At the GFN1-xTB (tight binding) level, Ag shows a compression modulus of 112 GPa. Measurements on it find a bulk modulus of 101.2 GPa (single crystal, from literature single-crystal elastic constants).

According to SevenNet-0 (machine-learned potential), InAlO<sub>3</sub> (R32, #155) has a compression modulus of 179 GPa.

According to PBE, Cd<sub>2</sub>SnS<sub>2</sub>Se (P3m1, #156) has a compression modulus of 29 GPa.

According to PET-OMat-S (machine-learned potential), the aluminum bismuth iron oxide AlBi2FeO6 (R3) has a compression modulus of 116 GPa.

At the PET-OMAD-S+D3(BJ) (machine-learned potential) level, Sn<sub>3</sub>Ge<sub>3</sub>N<sub>8</sub> (P-6, #174) shows a compression modulus of 98 GPa.

According to PBEsol, Sn<sub>6</sub>S<sub>5</sub>Se (P-3m1, #164) has a compression modulus of 61 GPa.

According to PBE, rocksalt HfC (Fm-3m, #225) has a compression modulus of 241 GPa. In experiments on HfC (Fm-3m), the bulk modulus is 242 GPa (room-temperature experiment of Brown et al. 1966).

According to LDA, zincblende NbN has a compression modulus of 256 GPa. As measured, NbN (hexagonal epsilon, P63/mmc) has a bulk modulus of 373 GPa (ceramic, 300 K, ultrasonic measurements).